crystal & symmetry & system & functional & remark & result & experiment \\
\hline
LuAgOSe & Pmn2$_{1}$, #31 & - & HSE & - & calculated band-gap energy 2.05 eV & - \\
Zr$_{3}$Ir & I-42m, #121 & - & GGA-PBE & - & calculated density 9.28 g/cc; signed distance to the hull of all other phases (positive above) -26 meV atom⁻¹; atomization energy per atom 7.01 eV per atom; total density of states (TDOS) at E$_{F}$ 1.22 per eV per atom & - \\
Cu$_{2}$CdHfSe$_{4}$ & I-42m, #121 & - & r²SCAN & - & elastic shear modulus 16 GPa; tensile modulus 44 GPa & - \\
rubidium oxide (Rb$_{2}$O) & Pnma, #62 & - & an optimally tuned hybrid (PBE-based) & - & SR exact-exchange weight from optimal tuning 22.0 %; quadratic spread of the Wannier function used to tune the functional 1.75 Å² & - \\
ThAs & Fm-3m & - & r²SCAN & - & atomic volume 27.2 Å³/atom & volume 26.62 Å³/atom (diffraction) \\
Ag3Al2Te4I & P1 & - & r²SCANh & - & calculated direct band gap 2.22 eV; calculated density 5.31 g/cc; signed distance to the hull of all other phases (positive above) 23 meV atom⁻¹ & - \\
Tb2Ni2Al & Immm & - & r²SCAN & 4f moments left out & magnetization M 0.00 Bohr magnetons per atom & - \\
Na3SrMnO5 & P1 & double counting: following, kelvin: 1200 & PBEsol+DMFT at 1200 K & - & minimum of the magnetic-ion character at the VBM and at the CBM (DMFT, 0 if gapless or if the gap is set by a wide band) 49 % & - \\
Li$_{5}$Fe$_{2}$O$_{7}$ & Cc, #9 & - & r²SCAN+U & - & magnetization M 0.00 Bohr magnetons per atom & - \\
sodium chromite (NaCrO$_{2}$) & I-4, #82 & - & HSE & - & calculated direct band gap 2.58 eV & - \\
Mn$_{5}$AsTe$_{8}$ & P3m1, #156 & - & r²SCAN+rVV10 & - & calculated density 6.27 g/cc; signed distance to the hull of all other phases (positive above) 39 meV atom⁻¹; atomization energy per atom 3.27 eV per atom & - \\
dinickel silicide (Ni$_{2}$Si) & C2/m, #12 & - & r²SCAN & - & formation energy per atom -0.50 eV per atom & Ni2Si (δ, orthorhombic, Pnma): formation enthalpy -33.6 kcal/mol \\
hafnium oxysulfide (HfOS) & P3m1, #156 & - & r²SCAN+rVV10 & - & magnetization M 0.00 Bohr magnetons per atom & - \\
AlMoO$_{4}$ & P-42$_{1}$m, #113 & - & r²SCAN+U & - & compression modulus 240 GPa & - \\
CsKNiAs$_{2}$ & Cmcm, #63 & - & r²SCAN & - & formation energy per atom -0.51 eV per atom & - \\
Ti$_{3}$Mo$_{2}$S$_{2}$ & I4/mmm, #139 & - & r²SCAN & - & calculated band-gap energy 0.00 eV & - \\
bismuth trifluoride (BiF$_{3}$) & I-4, #82 & - & r²SCAN & - & magnetization M 0.00 Bohr magnetons per atom & - \\
rhombohedral Hf$_{2}$LuNaO$_{6}$ & R3 & - & G0W0 with spin-orbit coupling & - & calculated band-gap energy 6.89 eV & - \\
Ca3HgTl & I4/mcm & - & r²SCAN & - & magnetization M 0.05 Bohr magnetons per atom & - \\
Y$_{2}$SbS$_{3}$I$_{3}$ & P2$_{1}$/m, #11 & - & HSE & - & calculated direct band gap 2.41 eV & - \\
KBaGaTe5 & I4 & - & r²SCAN+rVV10 & - & calculated density 5.52 g/cc; signed distance to the hull of all other phases (positive above) 25 meV atom⁻¹; atomization energy per atom 3.27 eV per atom & - \\
K$_{2}$CuCrF$_{6}$ & Fm-3m, #225 & - & r²SCAN+rVV10 & - & formation energy per atom -2.79 eV per atom & - \\
BeAlAsTe & P3m1, #156 & - & r²SCAN+rVV10 & - & calculated density 4.37 g/cc; signed distance to the hull of all other phases (positive above) 29 meV atom⁻¹; atomization energy per atom 3.80 eV per atom & - \\
CuFe$_{2}$O$_{2}$F$_{4}$ & P2$_{1}$/c, #14 & - & r²SCAN+rVV10 & - & atomic volume 10.9 Å³/atom & - \\